Crystal & Space group & System & Theory & Remark & Result & expt. \\
\hline
GeSi5C5Sn & Pm & - & SevenNet-l3i5 (machine-learned potential) & - & V/N 12.6 A^3/atom & - \\
NbMo & Cmmm, no. 65 & applied [010]–[100] shear of +0.75% & LDA & without LO-TO splitting & highest-frequency Γ mode without LO–TO splitting 257 cm^-1 & - \\
YScInN3 & P3m1, no. 156 & ε_[0001] = -2%, uniaxial & GGA-PBEsol & - & static εr 42.8 & - \\
SiGeO4 & P2_1/c, no. 14 & +1.5% (001) biaxial strain & GGA-PBE & - & electron effective mass m* 0.32 m₀ & - \\
Li2MnN2 & P-3m1, no. 164 & ε_[1-100] = +1.5%, uniaxial & r²SCAN & - & magnetic moment per atom 0.60 μ_B/atom & - \\
trigonal Se & P3221 & - & LDA & - & computed Eg^dir 0.423 eV & smallest direct gap 1.95 eV (at an unstated temperature) \\
RbMnO2 & P1, no. 1 & - & r²SCAN & - & largest local spin magnetic moment μ_spin 3.670 Bohr magnetons & - \\
CaPbTi2O5Se & Amm2 & - & GGA-PBE & without LO-TO splitting & highest-frequency Γ mode without LO–TO splitting 791 cm^-1 & - \\
Ge2Si & Imm2 & at 2 GPa & GGA-PBEsol & - & softest optical mode frequency at q = 0 (negative if unstable) 79.36 cm^-1 & - \\
B2NP & P3m1, no. 156 & - & GFN1-xTB (tight binding) & - & hole effective mass (harmonic mean over directions) 0.366 m₀; VRH shear modulus G 174.3 GPa; Young's modulus (Voigt–Reuss–Hill average) 412.7 GPa; C11 435.2 GPa; C12 85.15 GPa & - \\
Ga4Se3Te3 & C2/m, no. 12 & same cell size and shape as Sb4Se3Te3 & LDA & - & density of states N(E) averaged over approximately EF ± 0.2 eV 0.463 states/eV per atom & - \\
antifluorite K2Se & - & - & LDA & doubtful & hole effective mass (harmonic mean over directions) 2.733 m₀ & - \\
BiAlTa2Se8 & P2, no. 3 & - & PBE+D3(BJ) & - & density ρ 7.139 g/cm³; average distance from each atom to its closest neighbor 2.573 Å; lattice parameter along the a axis 5.876 Å; b lattice parameter 7.627 Å; c-axis length 6.382 Å; angle β between the conventional lattice vectors a and c 90.75 degrees & - \\
SiGe & Pmm2, no. 25 & +0.8% (001) biaxial strain & vdW-DF & - & energy difference ΔE with respect to the unstrained lattice 1.180 meV per atom; avg. in-plane stress (+ = tension) 1.033 GPa & - \\
Sr3HfSn2O9 & P4/mmm, no. 123 & same cell size and shape as Sr3HfTi2O9 & GGA-PBEsol & - & computed energy band gap 3.01 eV & - \\
Zn3GeO4 & R3m, no. 160 & +1% (0001) biaxial strain & rev-vdW-DF2 & - & computed Eg^dir 0.810 eV & - \\
rock salt AgF & - & ε_[001] = +2.4%, uniaxial & LDA & - & softest optical mode frequency at q = 0 (negative if unstable) 176.5 cm^-1 & - \\
Zn2Cr3FeO8 & C2/m, no. 12 & - & PBE+U & - & lattice parameter along the a axis 10.37 Å; b lattice parameter 6.016 Å; c-axis length 6.005 Å; angle β between the conventional lattice vectors a and c 125.3 degrees & - \\
LaBeSbO & P4/nmm, no. 129 & - & GGA-PBE & doubtful: the cell is unstable against strain in DFT & C11 149.8 GPa; C12 32.81 GPa; C13 39.85 GPa; C33 82.96 GPa; C44 -26.72 GPa & - \\
Ti3V2Si3 & P63/mcm & -3% biaxial strain in the (10-10) plane & r²SCAN & - & density of states N(E) averaged over approximately EF ± 0.4 eV 0.586 states/eV per atom; energy difference ΔE with respect to the unstrained lattice 29.64 meV per atom; avg. in-plane stress (+ = tension) -11.62 GPa & - \\
SnSiC2 & R3m, no. 160 & - & HSE06@PBE & - & computed energy band gap 1.73 eV & - \\
InBSb2 & P3m1, no. 156 & +0.8% (11-20) biaxial strain & GGA-PBEsol & - & strain component in the direction normal to (11-20) -0.892 % & - \\
W3MoO12 & Pmm2 & +0.8% biaxial strain in the (001) plane & HSE & - & computed Eg^dir 1.436 eV & - \\
zeta-Fe2N-type W2C & - & - & PW91 & - & density of states N(E) averaged over approximately EF ± 0.4 eV 0.495 states/eV per atom & - \\
LiOH & P4/nmm, no. 129 & ε_[100] = -1.5%, uniaxial & PBE+D3(BJ) & without LO-TO splitting & highest-frequency Γ mode without LO–TO splitting 3784 cm^-1 & unstrained LiOH (P4/nmm): highest zone-centre phonon 3678 cm⁻¹ (powder, infrared absorption) \\
SrPbTi2O6 & P4/mmm, no. 123 & 6 GPa & r²SCAN & doubtful & electron effective mass m* 0.65 m₀ & - \\
zinc blende BP & F-43m, no. 216 & +1.5% (001) biaxial strain & GGA-PBEsol & - & V/N 11.8 A^3/atom & unstrained BP (F-43m): volume 11.77 Å³/atom (diffraction) \\
TaNbCN & P3m1, no. 156 & uniaxially strained by +2.4% along [0001], zero transverse strain & GGA-PBEsol & - & density of states N(E) averaged over approximately EF ± 0.2 eV 0.533 states/eV per atom; average electron speed at the Fermi level 3.704 10⁵ m/s; energy difference ΔE with respect to the unstrained lattice 15.27 meV per atom; uniaxial tensile stress (negative in compression) 18.48 GPa & - \\
BaCaHf2O6 & P4/mmm & - & GGA-PBEsol & - & V/N 13.8 A^3/atom & - \\
Ti3N2P2 & P2_1/m, no. 11 & - & r2SCAN+rVV10 & doubtful: it includes the strain energy of another functional's geometry & heat of formation -1.12 eV atom⁻¹ & - \\
SnSi3C4 & P-43m, no. 215 & 12 GPa & GGA-PBEsol & without LO-TO splitting & highest-frequency Γ mode without LO–TO splitting 828 cm^-1 & - \\
TiSnS2Se2 & P3m1 & on the lattice of HfSnS2Se2 & GW (G0W0@PBE) & - & computed energy band gap 1.00 eV & - \\